We ran PBEsol+SOC on AlCoNbNi (F-43m) (ε_biax = -0.5% in the (001) plane) and found that its magnetization M is 0.18 μB/atom. We ran HSE on α-rhombohedral B (+1.6% axial strain in the [11-20] direction) and found that its volume per atom is 7.2 Å3/atom. As measured, unstrained B (R-3m) has a volume of 7.32 Å³/atom (diffraction). We ran vdW-DF3-opt1 on NiSe2 (P-3m1) and found that its density of states within about 0.2 eV of the Fermi energy is 0.474 states/eV per atom and its mean carrier speed at the Fermi energy is 5.193 10⁵ m/s. When TiV2W (Immm) (-3% (100) biaxial strain, out-of-plane dimension fixed) is calculated with GGA-PBEsol, the computed bandgap energy is 0.00 eV. We ran GGA-PBEsol on Al2Cu3Ir2Nb (P3m1) and found that its volume per atom is 14.5 Å3/atom. We ran GGA-PBEsol on GaAl6NAs6 (Cm) (-2.4% uniaxial strain along [100]) and found that its strain energy Es is 2.467 meV atom⁻¹ and its tension-positive uniaxial stress is -1.546 GPa. We ran r²SCAN on Cd3Hg2S3Se2 (R3m) and found that its volume per atom is 27.1 Å3/atom. We ran PBEsol+DMFT on Pd4Au5 (I4/mmm) and found that its largest lasting magnetic moment of any d shell in the paramagnetic regime is 0.024 μB, its largest instantaneous d-shell magnetic moment is 0.631 μB and its mass enhancement m*/m is 1.041. We ran r²SCAN on Ge2Ni2Ru5Si2 (P3m1) and found that its calculated density is 9.223 g/cm³, its average distance from each atom to its closest neighbor is 2.455 angstrom, its a-axis lattice constant is 4.084 angstrom, its lattice constant c is 10.27 angstrom and its average distance from the Ru site to the atoms in its nearest-neighbour shell is 2.636 angstrom. We ran GGA-PBEsol on UCu4Al8 (I4/mmm) and found that its volume per atom is 14.9 Å3/atom. When CdF4H2 (Fddd) is calculated with DD-RSH-CAM, the computed direct band gap is 11.00 eV. When CFeGaLu2 (P4/mmm) is calculated with PET-OMat-S (machine-learned potential), the c44 is 54.43 GPa, the Poisson's ratio νH in the Hill approximation is 0.249, the polycrystalline P-wave velocity is 4.558 km/s, the shear sound speed (polycrystalline) is 2.635 km/s and the elastic-constant Debye temperature TD is 339.8 K. We ran r²SCAN on Al2B2N3As (R3m) and found that its volume per atom is 10.2 Å3/atom. We ran GGA-PBEsol on Ge8Pd3Pt3 (Pm) (Pm site ordering, fraction of unlike pairs = 75%) and found that its volume per atom is 17.3 Å3/atom. When Cu2Sc3Zn (P4/mmm) is calculated with SG4, the volume per atom is 17.2 Å3/atom. When C14H24Pb2 (C2/m) is calculated with HSE06+BSE, the EB of the lowest-lying direct exciton is 2.109 eV, the E_opt (first bright exciton) is 4.540 eV and the refractive index at λ = 589 nm from the Bethe–Salpeter equation is 1.796.